Computed values

Li$_2$CN$_2$ (No. 139), (001) biaxial strain, ε = +3%
functional: DFT-PBEsol
a: 3.768 angstrom
lattice parameter c: 8.524 angstrom
mass density: 1.480 g/cm³
mean nearest-neighbour distance: 1.576 angstrom
shortest N–neighbor distance in the first coordination shell: 1.237 angstrom
first-shell N bond distance (max.): 1.237 angstrom
observed: unstrained Li2CN2 (I4/mmm): a = 3.687, c = 8.668 Å (X-ray diffraction); unstrained Li2CN2 (tetragonal, I4/mmm): density 1.51 g/cm³